First-principles data

With HSE, we obtain for MgV8O20 (Pm, #6) a calculated minimum vertical gap between the valence and conduction bands of 1.50 eV. Calculations on Rb3U2O7 (Cmcm) with HSE yield a calculated minimum vertical gap between the valence and conduction bands of 2.88 eV. With HSE, we obtain for Ba2Ag2SeS2 (C2/m) a calculated minimum vertical gap between the valence and conduction bands of 2.10 eV and a calculated E_gap with SO coupling of 1.94 eV. Calculations on C8H4F4N2O4 (C2/c, #15) with HSE yield a calculated minimum vertical gap between the valence and conduction bands of 3.97 eV and a calculated E_gap with SO coupling of 3.94 eV. Calculations on Cs2Na2ZrTe4 (C222, #21) with HSE yield a calculated minimum vertical gap between the valence and conduction bands of 2.51 eV, a calculated E_gap with SO coupling of 2.47 eV and a calculated smallest direct gap including spin–orbit coupling (SOC) of 2.47 eV. Calculations on InNpI6 (C2, #5) with HSE yield a calculated minimum vertical gap between the valence and conduction bands of 2.06 eV. With HSE, we obtain for Gd2W2O9 (P21/c, #14) a calculated minimum vertical gap between the valence and conduction bands of 4.74 eV and a calculated E_gap with SO coupling of 4.71 eV. With HSE, we obtain for Mg7(HAsO4)4(AsO4)2 (P-1, #2) a calculated minimum vertical gap between the valence and conduction bands of 5.78 eV and a calculated E_gap with SO coupling of 5.63 eV. Calculations on Rb3Ce2YSe6 (C2/m) with HSE yield a calculated minimum vertical gap between the valence and conduction bands of 3.21 eV. With HSE, we obtain for NaRaPS4 (P21/m, #11) a calculated minimum vertical gap between the valence and conduction bands of 3.51 eV, a calculated E_gap with SO coupling of 3.46 eV and a calculated smallest direct gap including spin–orbit coupling (SOC) of 3.50 eV. Calculations on Rb2SrPu3O12 (P-1, #2) with r²SCAN yield a calculated minimum vertical gap between the valence and conduction bands of 1.15 eV and a calculated E_gap with SO coupling of 0.79 eV. With HSE, we obtain for Ba(BrO3)2 (C2/c) a calculated minimum vertical gap between the valence and conduction bands of 6.02 eV and a calculated E_gap with SO coupling of 5.99 eV. With r2SCAN+rVV10, we obtain for Rb2PbCe2S6 (C2/m, #12) a calculated minimum vertical gap between the valence and conduction bands of 1.06 eV and a calculated E_gap with SO coupling of 0.97 eV. With HSE, we obtain for FrBiMnCl6 (P312) a calculated minimum vertical gap between the valence and conduction bands of 4.82 eV and a calculated E_gap with SO coupling of 3.69 eV. With HSE, we obtain for AgBiP2O7 (P21/c, #14) a calculated minimum vertical gap between the valence and conduction bands of 4.78 eV, a calculated E_gap with SO coupling of 4.05 eV and a calculated smallest direct gap including spin–orbit coupling (SOC) of 4.05 eV. With HSE, we obtain for CrSbS (P213) a calculated minimum vertical gap between the valence and conduction bands of 1.70 eV and a calculated E_gap with SO coupling of 1.08 eV. Calculations on ZnAuF6 (P21/c, #14) with HSE yield a calculated minimum vertical gap between the valence and conduction bands of 2.11 eV and a calculated E_gap with SO coupling of 2.08 eV. With HSE, we obtain for C18H8B2N4S4 (P-1) a calculated minimum vertical gap between the valence and conduction bands of 1.75 eV and a calculated E_gap with SO coupling of 1.60 eV. Calculations on Ag2U3S8 (C2/m, #12) with r2SCAN+rVV10 yield a calculated minimum vertical gap between the valence and conduction bands of 0.16 eV and a calculated E_gap with SO coupling of 0.10 eV. Calculations on MgOs2O6 (P42/mnm, #136) with HSE yield a calculated minimum vertical gap between the valence and conduction bands of 1.54 eV. With HSE, we obtain for ZrGeTe3Se (Cmc21, #36) a calculated minimum vertical gap between the valence and conduction bands of 0.99 eV, a calculated E_gap with SO coupling of 0.82 eV and a calculated smallest direct gap including spin–orbit coupling (SOC) of 0.90 eV. With HSE, we obtain for C20H17O2P (Cc) a calculated minimum vertical gap between the valence and conduction bands of 4.29 eV and a calculated E_gap with SO coupling of 4.29 eV. Calculations on Cm4O3Br4 (Pmm2, #25) with HSE yield a calculated minimum vertical gap between the valence and conduction bands of 1.68 eV and a calculated E_gap with SO coupling of 1.19 eV. Calculations on Li3Sm2TmSe6 (C2/m, #12) with HSE (remark: 4f levels left out) yield a calculated minimum vertical gap between the valence and conduction bands of 2.84 eV. Calculations on C12H8O2 (P21/c, #14) with r2SCAN+rVV10 yield a calculated minimum vertical gap between the valence and conduction bands of 1.00 eV. Calculations on C10H8Cl2HgN2S2 (C2/c, #15) with HSE yield a calculated minimum vertical gap between the valence and conduction bands of 4.43 eV, a calculated E_gap with SO coupling of 4.40 eV and a calculated smallest direct gap including spin–orbit coupling (SOC) of 4.43 eV. With HSE, we obtain for Cs2LiVO4 (Cmc21, #36) a calculated minimum vertical gap between the valence and conduction bands of 5.70 eV and a calculated E_gap with SO coupling of 5.63 eV. Experiment gives it a band gap of 3.7 eV (orthorhombic Cmc21, powder, UV-vis-NIR diffuse reflectance). Calculations on Li3Cd2RhO6 (C2/m, #12) with HSE yield a calculated minimum vertical gap between the valence and conduction bands of 0.75 eV. With GW (G0W0 from r2SCAN), we obtain for MgNb4O10 (P1, #1) a calculated minimum vertical gap between the valence and conduction bands of 1.22 eV, a Z(VBM) of 0.70, a QP weight at the CBM of 0.72, a calculated E_gap with SO coupling of 1.18 eV and a calculated smallest direct gap including spin–orbit coupling (SOC) of 1.21 eV. With r2SCAN+rVV10, we obtain for C10H10LiNO3 (C2, #5) a calculated minimum vertical gap between the valence and conduction bands of 2.30 eV. With HSE, we obtain for SrSnF6 (R-3, #148) a calculated minimum vertical gap between the valence and conduction bands of 8.12 eV, a calculated E_gap with SO coupling of 8.11 eV and a calculated smallest direct gap including spin–orbit coupling (SOC) of 8.11 eV. Calculations on RbSrI2Br (P4/mmm, #123) with HSE yield a calculated minimum vertical gap between the valence and conduction bands of 4.74 eV, a calculated E_gap with SO coupling of 4.26 eV and a calculated smallest direct gap including spin–orbit coupling (SOC) of 4.40 eV.